Calculated properties

triclinic Tl3Bi2Mn2F13 in No. 1 / r2SCAN (remark: the magnetic order is undecided) / largest atomic moment 4.20 μB / magnetisation 0.00 T / lead of parallel spins over the best other order 0.0 meV per magnetic atom
cubic Ti4NH3 in No. 221 / PBE / energy of formation -0.73 eV per atom
epsilon-silver vanadium oxide / r2SCAN / density 4.73 g/cm³ / energy above competing phases 24 meV/atom / cohesive energy 5.37 eV/atom
tetragonal palladium difluoride in No. 141 / PBE0 / energy of formation -1.35 eV per atom [expt.: PdF2 (P42/mnm): formation enthalpy = -495 kJ/mol (at 298 K, by solution calorimetry)]
monoclinic Ag2Th2O5 in No. 12 / r²SCAN+rVV10 / energy of formation -2.62 eV per atom
rhombohedral Ca2Co3O8 in No. 166 / r2SCAN / volume 11.1 Å³ per atom
orthorhombic RbCrI3 in No. 62 / r²SCAN+rVV10 / volume 35.9 Å³ per atom [expt.: RbCrI3 (C2): volume = 37.65 Å³/atom (diffraction)]
tetragonal KEuCu2Te4 in No. 99 / r²SCAN+rVV10 / largest atomic moment 6.82 μB / magnetisation 0.37 T / size of the spin polarisation at Fermi level 80 % / lead of parallel spins over the best other order 0.0 meV per magnetic atom
tetragonal VWFe in No. 107 / r2SCAN / volume 13.6 Å³ per atom
tetragonal TiMn2Ni4Al in No. 123 / r2SCAN / net moment 1.17 μB per atom
monoclinic Li4RhOsO6 in No. 12 / r2SCAN / density 6.51 g/cm³ / energy above competing phases 23 meV/atom / cohesive energy 4.73 eV/atom
tetragonal cobalt(IV) fluoride in No. 109 / r²SCAN+U / density 4.12 g/cm³ / energy above competing phases 67 meV/atom
Cs2Co2O5 in P321 / r²SCAN+U / volume 23.9 Å³ per atom
tetragonal LiCuP2N4 in No. 82 / HSE06 / calculated band gap 3.25 eV
hexagonal ScNi5 in No. 191 / r2SCAN / largest atomic moment 0.52 μB / magnetisation 0.30 T / size of the spin polarisation at Fermi level 51 % / lead of parallel spins over the best other order 24 meV per magnetic atom
Li2CrMoO4 in Pmc21 / r²SCAN+rVV10 / net moment 0.10 μB per atom
Ag2BaSiSe4 in I-42m / HSE06 / calculated least direct gap 1.97 eV / density 5.46 g/cm³ / energy above competing phases -36 meV/atom [expt.: density = 5.631 g/cm³ (tetragonal, calculated from X-ray cell)]
tetragonal AgMnF3 in No. 140 / HSE06 / calculated least direct gap 2.53 eV / density 5.28 g/cm³
monoclinic YCd4O(BO3)3 in No. 8 / r2SCAN / energy of formation -2.25 eV per atom
tetragonal MnIr3Pt2Cu2 in No. 123 / r2SCAN / density 17.29 g/cm³ / cohesive energy 5.66 eV/atom / states at Fermi level 0.605 per eV per atom
orthorhombic K2TiF5 in No. 47 / r²SCAN+U / density 2.57 g/cm³ / energy above competing phases 49 meV/atom
monoclinic (H2O2)(Cl2)2 in No. 4 / r²SCAN+D3 / volume 17.7 Å³ per atom
tetragonal bismuth(V) fluoride in No. 87 / r2SCAN / net moment 0.00 μB per atom
tetragonal Mn4FeIr in No. 123 / r2SCAN / net moment 0.96 μB per atom